Crystal & Space group & System & Functional & Result & experiment \\
\hline
Ba2PtNi3 & R-3m & -1% uniaxial strain along [0001] & r2SCAN & DOS within ~0.2 eV of E$_F$ 0.445 states/eV per atom; elastic strain energy 0.405 meV/atom; uniaxial stress (+ tensile, − compressive) -0.754 GPa & - \\
monoclinic GeH$_3$BCl$_5$NSi & P2$_1$/m, No. 11 & under an applied pressure of 3 GPa & GLLB-SC & hole conductivity effective mass (directional harmonic mean) 2.449 m0 & - \\
cubic Cd$_3$SbBr$_3$ & Pm$\bar{3}$m, No. 221 & - & PBEsol & DOS within ~0.2 eV of E$_F$ 0.173 states/eV per atom; G$_{Hill}$ 18.36 GPa; E$_{VRH}$ 48.75 GPa; stiffness matrix element C11 90.58 GPa; stiffness matrix element C12 25.29 GPa; stiffness matrix element C44 12.24 GPa & - \\
Ge3Bi2Te6 & R3m & +1.5% uniaxial strain along [11-20] & HSE12 & computed E$_g$ 0.00 eV & unstrained Ge3Bi2Te6 (R-3m): band gap 0.24 eV (0 K, intrinsic conductivity against temperature) \\